Calculated properties

Calculations on Li$_{3}$VTe$_{4}$ [P$\bar{4}$3m] with B1WC yield a theoretical VBM–CBM gap of 1.9 eV.

Calculations on Ga$_{4}$Al$_{3}$N$_{7}$ [R3m] with CAM-B3LYP+SOC yield a theoretical VBM–CBM gap of 5.9 eV.

With optB88-vdW, we obtain for Pb$_{7}$Bi$_{2}$ [P$\bar{3}$1m] (-1.6% biaxial strain in the (0001) plane) a theoretical VBM–CBM gap of 0.0 eV.

With PBE0, we obtain for Li$_{3}$Hg$_{2}$In$_{3}$Se$_{8}$ [P$\bar{4}$] a theoretical VBM–CBM gap of 2.3 eV.

Calculations on MgZnNa4Si2Se8 [Amm2] (at 1 GPa) with DFT-HSE06 yield a theoretical VBM–CBM gap of 2.3 eV.

Calculations on C12H12N2Te2 [P-1] (at 2 GPa) with r2SCAN+rVV10 yield a theoretical VBM–CBM gap of 1.3 eV.

With DFT-HSE06, we obtain for MgZn$_{2}$O$_{3}$ [P$\bar{3}$m1] (-0.8% biaxial strain in the (0001) plane) a theoretical VBM–CBM gap of 3.4 eV. Experimentally, MgZn2O3 (alloy, P63mc) has a band gap of 3.99 eV (film, optical transmission).

Calculations on WNiP [P$\bar{6}$2m] (-1.2% uniaxial strain along [0001]) with PBEsol+DMFT yield a theoretical VBM–CBM gap of 0.0 eV.

With HSE06+D3(BJ), we obtain for SnTaVS$_{6}$ [P312] a theoretical VBM–CBM gap of 0.0 eV.

Calculations on Zr$_{7}$Mo [P4/mmm] with DFT-r2SCAN yield a theoretical VBM–CBM gap of 0.0 eV.

Calculations on Sn$_{3}$S$_{5}$Se [R3] with rev-vdW-DF2 yield a theoretical VBM–CBM gap of 1.0 eV.

Calculations on lanthanum fluoride selenide (LaSeF) [P6$_{3}$/mmc] with HSE06@PBE yield a theoretical VBM–CBM gap of 2.8 eV. In the lab, it shows a band gap of 2.81 eV (powder, diffuse reflectance).

With DFT-HSE06, we obtain for rock-salt GaAs [Fm-3m] a theoretical VBM–CBM gap of 0.0 eV. Measurements on GaAs (phase not stated) find a band gap of 1.43 eV (near room temperature).

With N12-SX, we obtain for VCoGe [P4/nmm] a theoretical VBM–CBM gap of 0.0 eV.

With DFT (LDA), we obtain for Mg2Ni [Fm-3m] a theoretical VBM–CBM gap of 0.0 eV.

With DFT-HSE06, we obtain for cadmium metagermanate (CdGeO$_{3}$) [R$\bar{3}$c] a theoretical VBM–CBM gap of 2.9 eV.

With r2SCAN-L, we obtain for TiAg [Pm$\bar{3}$m] (on the lattice of TiRu) a theoretical VBM–CBM gap of 0.0 eV.

Calculations on C$_{5}$H$_{5}$NO$_{3}$S [P2$_{1}$/c] (at 6 GPa) with HSE06+D3(BJ) yield a theoretical VBM–CBM gap of 4.1 eV.

With DFT (LDA), we obtain for LaBiIn$_{2}$O$_{6}$ [Pmn2$_{1}$] (+1% biaxial strain in the (010) plane) a theoretical VBM–CBM gap of 2.7 eV.

With HSE06@PBE, we obtain for HfZrO2Se2 [Pmm2] a theoretical VBM–CBM gap of 1.8 eV.

Calculations on cadmium aluminate (CdAl$_{2}$O$_{4}$) [Imma] with HSE03 yield a theoretical VBM–CBM gap of 3.6 eV.

With PBEsol+DMFT, we obtain for β-RbCrCl3 [C2/m] a theoretical VBM–CBM gap of 2.0 eV.

With CAM-B3LYP, we obtain for KNaSrCaCl6 [R3] a theoretical VBM–CBM gap of 9.6 eV.

With GW (G0W0@PBEsol), we obtain for Be$_{2}$Hf [P6/mmm] (+0.75% uniaxial strain along [11-20]) a theoretical VBM–CBM gap of 0.0 eV.